First-principles data

titanium niobium oxide (TiNbO$_4$) in I$\bar{4}$m2 / r2SCAN meta-GGA / cell volume per atom: 12.4 Å³/atom
magnesium copper bismuth antimonide (Mg$_2$Cu$_2$BiSb) in P$\bar{4}$m2 / SevenNet-0 (machine-learned potential) / cell volume per atom: 21.3 Å³/atom
CuCdGe$_2$As$_4$ in I$\bar{4}$, +2.4% isotropic strain within the (001) plane / GGA-PBEsol / cell volume per atom: 23.4 Å³/atom
C2H5Cl in P21/c, at 1 GPa / rVV10 / cell volume per atom: 9.3 Å³/atom [measured: C2H5Cl (P21/c) at ambient pressure: volume 11.05 Å³/atom (120 K, diffraction)]